Computed values

compound & space group & functional & C33 [GPa] & C44 [GPa] & C66 [GPa] & experiment \\
\hline
α-Tl & - & revTPSS & 62.2 & 9.5 & 4.9 & C33 54.9 GPa (α-Tl, hcp), C44 7.3 GPa (hcp, 300 K), C66 2.7 GPa (hexagonal, single crystal, 298 K) \\
Zr2InC MAX phase & - & PBE+D3 & 236 & 80.6 & 99.0 & - \\
ZnSe & - & HSEsol & 93.3 & 41.5 & 41.5 & C44 39.84 GPa (zinc blende) \\
L12 Zr3Al & - & AM05 & 156 & 81.4 & 81.4 & - \\
fcc Ir & Fm-3m & RPBE & 562 & 246 & 246 & C44 262 GPa (fcc) \\
Ni3P & I-4, no. 82 & HSEsol & 340 & 83.8 & 90.2 & - \\
bixbyite In2O3 & - & HSE06 & 260 & 67.0 & 67.0 & - \\
K2Mg(CO3)2 & R-3m, no. 166 & AM05 & 47.5 & 12.2 & 51.3 & - \\
cubic Sc2O3 & - & BLYP & 259 & 82.5 & 82.5 & - \\
orthorhombic ZnSb & Pbca, no. 61 & r2SCAN+D3 & 106 & 23.0 & 39.3 & - \\
rock-salt SnTe & Fm-3m & HSE06+D3 & 160 & 20.5 & 20.5 & C44 9.7 GPa (single crystal) \\
rock salt MgS & Fm-3m, no. 225 & HSEsol & 159 & 58.6 & 58.6 & - \\
normal spinel MgAl2O4 & - & r2SCAN+D3 & 287 & 156 & 156 & C44 154.8 GPa (spinel, single crystal, MHz ultrasonics) \\
scheelite-type PbWO4 & - & SCAN & 112 & 24.5 & 44.2 & - \\
AlB2-type VB2 & P6/mmm & MS2 & 504 & 241 & 310 & - \\
Bi2Ge3O9 & P63/m, no. 176 & PBE0 & 63.4 & 26.4 & 44.5 & - \\
PbF2 & Fm-3m & BEEF-vdW & 96.3 & 19.1 & 19.1 & C44 24.54 GPa (cubic, single crystal, 300 K) \\
CsMnBr3 & P63/mmc, no. 194 & LAK & 43.6 & 2.6 & 10.4 & C33 39.3 GPa (single crystal, 298 K, ultrasonic phase comparison), C44 2.9 GPa (single crystal, 298 K, ultrasonic phase comparison) \\
CoP & Pnma & LDA & 375 & 133 & 138 & - \\
pyrite-type PtSb2 & Pa-3, no. 205 & rVV10 & 191 & 39.5 & 39.5 & C44 59 GPa (pyrite, single crystal, 298 K, ultrasonic pulse-echo) \\
baryte (BaSO4) & - & rVV10 & 114 & 6.2 & 25.8 & - \\
alpha-SnSe & Pnma, no. 62 & r2SCAN0 & 30.0 & 30.5 & 17.9 & - \\
Pb3Bi2S6 & Cmcm, no. 63 & revTPSS & 91.6 & 10.8 & 38.8 & - \\
marcasite-type FeSe2 & Pnnm, no. 58 & OFR2 & 255 & 77.0 & 122 & - \\